First-principles data

At the DFT (PBE) level, SnGe3Si2N8 [Pm] shows a lattice parameter a of 8.036 angstrom, a b lattice parameter of 3.100 angstrom, a length of lattice vector c of 8.134 angstrom, a ρ_calc of 4.734 g/cm3, an avg. NN distance rNN of 1.802 angstrom and a lattice angle β of the conventional cell of 119.1 deg.
At the DFT-LDA level, Zn5S4Te [I-4m2] (-3% isotropic strain within the (001) plane) shows a lattice parameter a of 3.749 angstrom, a length of lattice vector c of 28.02 angstrom, a ρ_calc of 4.914 g/cm3, an avg. NN distance rNN of 2.319 angstrom, a shortest Zn nearest-neighbour distance of 2.295 angstrom and a longest Zn bond length in the first coordination shell of 2.528 angstrom.
At the DFT (PBEsol) level, KLiH2S2 [P-4m2] (at p = 4 GPa) shows a lattice parameter a of 5.224 angstrom, a length of lattice vector c of 3.490 angstrom, a ρ_calc of 1.956 g/cm3, an avg. NN distance rNN of 1.834 angstrom, a shortest K nearest-neighbour distance of 2.787 angstrom and a longest K bond length in the first coordination shell of 2.859 angstrom.
According to DFT-LDA, RbGaCuN2 [P-4m2] (+2% [001] uniaxial strain) has a lattice parameter a of 3.635 angstrom, a length of lattice vector c of 6.287 angstrom, a ρ_calc of 4.933 g/cm3, an avg. NN distance rNN of 2.185 angstrom, a shortest Ga nearest-neighbour distance of 1.995 angstrom and a longest Ga bond length in the first coordination shell of 1.995 angstrom.
According to r2SCAN meta-GGA, cobalt triantimonide [Im-3] (+1.5% [111] uniaxial strain) has a lattice parameter a of 9.076 angstrom, a ρ_calc of 7.540 g/cm3, an avg. NN distance rNN of 2.526 angstrom, a shortest Sb nearest-neighbour distance of 2.524 angstrom, a longest Sb bond length in the first coordination shell of 2.543 angstrom and an average lateral strain of -0.351 %. In the lab, unstrained CoSb3 (skutterudite, Im-3) shows a = 9.039 Å (298 K) and a density of 7.64 g/cm³ (298 K, X-ray density).
At the r2SCAN meta-GGA level, TaNb3P4 [C2] (+0.75% [100] uniaxial strain) shows a lattice parameter a of 4.751 angstrom, a b lattice parameter of 11.38 angstrom, a length of lattice vector c of 4.717 angstrom, a ρ_calc of 7.598 g/cm3, an avg. NN distance rNN of 2.534 angstrom and a shortest Nb nearest-neighbour distance of 2.534 angstrom.
At the PBE+U level, Na8VO6 [P1] shows a lattice parameter a of 6.377 angstrom, a b lattice parameter of 6.395 angstrom and a length of lattice vector c of 12.77 angstrom.
At the DFT (PBEsol) level, TaNb3AsP3 [Cm] (+1% biaxial strain in the (001) plane) shows a lattice parameter a of 11.97 angstrom, a b lattice parameter of 3.385 angstrom, a length of lattice vector c of 6.636 angstrom, a ρ_calc of 8.084 g/cm3, an avg. NN distance rNN of 2.531 angstrom and a shortest Ta nearest-neighbour distance of 2.515 angstrom.
According to DFT (PBEsol), AgCu5AlSn [R3m] has a lattice parameter a of 4.226 angstrom, a length of lattice vector c of 21.57 angstrom, a ρ_calc of 8.529 g/cm3 and an avg. NN distance rNN of 2.490 angstrom.
At the r²SCAN+D3(BJ) level, WMo2VS8 [Imm2] (-1.2% isotropic strain within the (010) plane) shows a lattice parameter a of 3.132 angstrom, a b lattice parameter of 24.44 angstrom, a length of lattice vector c of 5.428 angstrom, a ρ_calc of 5.461 g/cm3, an avg. NN distance rNN of 2.370 angstrom and a shortest S nearest-neighbour distance of 2.332 angstrom.
According to DFT (PBE), CdZnS2 [P3m1] (-4.5% biaxial strain in the (0001) plane) has a lattice parameter a of 3.826 angstrom, a length of lattice vector c of 20.50 angstrom, a ρ_calc of 4.637 g/cm3, an avg. NN distance rNN of 2.391 angstrom, a shortest S nearest-neighbour distance of 2.327 angstrom and a longest S bond length in the first coordination shell of 2.528 angstrom.
At the r2SCAN meta-GGA level, Sc2TaNbO8 [P2] (P2 ordered phase, 75% dissimilar pairs) shows a lattice parameter a of 4.822 angstrom, a b lattice parameter of 5.698 angstrom, a length of lattice vector c of 5.114 angstrom, a ρ_calc of 5.813 g/cm3 and an avg. NN distance rNN of 1.951 angstrom.
At the DFT (PBE) level, ScInGaN3 [P3m1] (+0.75% [1-100] uniaxial strain) shows a lattice parameter a of 3.445 angstrom, a length of lattice vector c of 8.344 angstrom, a ρ_calc of 5.286 g/cm3, an avg. NN distance rNN of 2.049 angstrom, a shortest In nearest-neighbour distance of 2.139 angstrom and a longest In bond length in the first coordination shell of 2.193 angstrom.
At the DFT (PBEsol) level, rhombohedral antimony [R-3m] (+1.2% isotropic strain within the (0001) plane) shows a lattice parameter a of 4.376 angstrom, a length of lattice vector c of 10.90 angstrom, a ρ_calc of 6.710 g/cm3, an avg. NN distance rNN of 2.947 angstrom, a shortest Sb nearest-neighbour distance of 2.947 angstrom and a longest Sb bond length in the first coordination shell of 3.296 angstrom. When unstrained Sb (A7, R-3m) is measured, a = 4.307, c = 11.273 Å (299 K). When unstrained Sb (R-3m) is measured, the density is 6.62 g/cm³ (as-cast).
According to DFT (PBEsol), Pt3Pd [Cmmm] has a lattice parameter a of 5.538 angstrom, a b lattice parameter of 7.810 angstrom, a length of lattice vector c of 2.755 angstrom, a ρ_calc of 19.28 g/cm3, an avg. NN distance rNN of 2.755 angstrom and a shortest Pd nearest-neighbour distance of 2.755 angstrom.
According to DFT (PBEsol), PtNi4Zn5 [C2/m] (-3% uniaxial strain along [100]) has a lattice parameter a of 7.428 angstrom, a b lattice parameter of 3.876 angstrom, a length of lattice vector c of 8.419 angstrom, a ρ_calc of 10.47 g/cm3, an avg. NN distance rNN of 2.467 angstrom and a shortest Ni nearest-neighbour distance of 2.442 angstrom.
According to DFT (PBEsol), Pd2GeSi [Pmc21] (+3% isotropic strain within the (001) plane) has a lattice parameter a of 3.624 angstrom, a b lattice parameter of 6.330 angstrom, a length of lattice vector c of 5.477 angstrom, a ρ_calc of 8.287 g/cm3, an avg. NN distance rNN of 2.455 angstrom and a shortest Si nearest-neighbour distance of 2.415 angstrom.
According to DFT (PBEsol), RuNiAl2 [P4/mmm] (+1% isotropic strain within the (001) plane) has a lattice parameter a of 3.003 angstrom, a length of lattice vector c of 5.630 angstrom, a ρ_calc of 6.991 g/cm3, an avg. NN distance rNN of 2.547 angstrom, a shortest Ru nearest-neighbour distance of 2.546 angstrom and a longest Ru bond length in the first coordination shell of 3.003 angstrom.
At the DFT (PBE) level, ScMn2Pt5B2 [P4/mbm] shows a lattice parameter a of 9.265 angstrom and a length of lattice vector c of 3.337 angstrom.
According to DFT (PBE), SrO2 [I4/mmm] has a lattice parameter a of 3.569 angstrom, a length of lattice vector c of 6.821 angstrom, a ρ_calc of 4.572 g/cm3 and an avg. NN distance rNN of 1.880 angstrom. As measured, SrO2 (I4/mmm) has a = 3.57, c = 6.63 Å (tetragonal, X-ray diffraction) and a density of 4.78 g/cm³ (tetragonal, 298 K).
According to DFT (PBEsol), CrWN2 [P-3m1] (+1% [0001] uniaxial strain) (remark: doubtful) has a lattice parameter a of 2.765 angstrom, a length of lattice vector c of 5.443 angstrom, a ρ_calc of 12.16 g/cm3, an avg. NN distance rNN of 2.068 angstrom, a shortest W nearest-neighbour distance of 2.160 angstrom and a longest W bond length in the first coordination shell of 2.160 angstrom.
According to DFT (PBEsol), LaIrSi3 [I4mm] has a lattice parameter a of 4.256 angstrom, a length of lattice vector c of 9.817 angstrom, a ρ_calc of 7.756 g/cm3 and an avg. NN distance rNN of 2.526 angstrom. In the lab, it shows a = 4.278, c = 9.831 Å (BaNiSn3 type, powder x-ray diffraction).
According to DFT (PBE), gadolinium scandate [Pnma] (-3% [100] uniaxial strain) has a lattice parameter a of 5.610 angstrom, a b lattice parameter of 8.115 angstrom, a length of lattice vector c of 5.567 angstrom, a ρ_calc of 6.557 g/cm3, an avg. NN distance rNN of 2.139 angstrom and a shortest Sc nearest-neighbour distance of 2.087 angstrom. Experimentally, GdScO3 (Pnma) has a = 5.742, b = 7.926, c = 5.482 Å (diffraction, on the paper's own axes). Experimentally, unstrained GdScO3 (perovskite, Pnma) has a density of 6.638 g/cm³ (from unit-cell volume).
At the r²SCAN+D3(BJ) level, H12CuSnN2O6 [P-1] (+3% isotropic strain within the (100) plane) shows a lattice parameter a of 4.717 angstrom, a b lattice parameter of 5.677 angstrom, a length of lattice vector c of 6.801 angstrom, a ρ_calc of 3.066 g/cm3, an avg. NN distance rNN of 1.092 angstrom and a shortest Sn nearest-neighbour distance of 2.054 angstrom.
At the DFT (PBE) level, Na2InCrO4 [C2/m] (+0.75% isotropic strain within the (001) plane) shows a lattice parameter a of 11.10 angstrom, a b lattice parameter of 3.175 angstrom, a length of lattice vector c of 5.468 angstrom, a ρ_calc of 4.838 g/cm3, an avg. NN distance rNN of 2.159 angstrom and a shortest Cr nearest-neighbour distance of 2.061 angstrom.
At the PBE+D3(BJ) level, GaBNP [P-6m2] (-1.2% isotropic strain within the (0001) plane) shows a lattice parameter a of 3.161 angstrom, a length of lattice vector c of 6.715 angstrom, a ρ_calc of 3.588 g/cm3, an avg. NN distance rNN of 1.825 angstrom, a shortest P nearest-neighbour distance of 1.825 angstrom and a longest P bond length in the first coordination shell of 1.825 angstrom.
At the PBE+D3(BJ) level, zinc-blende CdS [F-43m] shows a lattice parameter a of 5.861 angstrom, a ρ_calc of 4.766 g/cm3, an avg. NN distance rNN of 2.538 angstrom and a minimum Cd–neighbor distance d_min of 2.538 angstrom. When it is measured, a = 5.818 Å (β (cubic)) and the density is 4.82 g/cm³ (cubic).
At the r2SCAN meta-GGA level, layered lithium niobite (at p = 4.5 GPa) shows a lattice parameter a of 2.885 angstrom, a length of lattice vector c of 10.29 angstrom, a ρ_calc of 5.904 g/cm3, an avg. NN distance rNN of 2.094 angstrom, a shortest Li nearest-neighbour distance of 2.083 angstrom and a longest Li bond length in the first coordination shell of 2.083 angstrom. Experiment gives LiNbO2 (P63/mmc) at ambient pressure a = 2.9, c = 10.46 Å (experimental value quoted from earlier work).
According to PBE+D3(BJ), β-gallium(II) sulfide [P63/mmc] (+3% isotropic strain within the (0001) plane) has a lattice parameter a of 3.694 angstrom, a length of lattice vector c of 15.17 angstrom, a ρ_calc of 3.770 g/cm3, an avg. NN distance rNN of 2.372 angstrom, a shortest Ga nearest-neighbour distance of 2.372 angstrom and a longest Ga bond length in the first coordination shell of 2.451 angstrom. Experimentally, unstrained GaS (P63/mmc) has a = 3.587, c = 15.492 Å (quoted experimental value) and a density of 3.86 g/cm³ (298 K).
According to r2SCAN meta-GGA, Hf3C2N [C2/m] (+0.75% isotropic strain within the (010) plane) has a lattice parameter a of 14.26 angstrom, a b lattice parameter of 3.238 angstrom, a length of lattice vector c of 6.556 angstrom, a ρ_calc of 12.93 g/cm3, an avg. NN distance rNN of 2.292 angstrom and a shortest Hf nearest-neighbour distance of 2.277 angstrom.
At the DFT (PBEsol) level, PtPd2NiSi4 [Pm] (-0.75% isotropic strain within the (001) plane) shows a lattice parameter a of 5.392 angstrom, a b lattice parameter of 3.450 angstrom, a length of lattice vector c of 5.975 angstrom, a ρ_calc of 8.650 g/cm3, an avg. NN distance rNN of 2.371 angstrom and a shortest Si nearest-neighbour distance of 2.342 angstrom.
According to DFT (PBEsol), Sr2BiTaO6 [Amm2] (-2% isotropic strain within the (010) plane) has a lattice parameter a of 8.010 angstrom, a b lattice parameter of 6.291 angstrom, a length of lattice vector c of 6.391 angstrom, a ρ_calc of 6.817 g/cm3, an avg. NN distance rNN of 2.089 angstrom and a shortest Bi nearest-neighbour distance of 2.233 angstrom.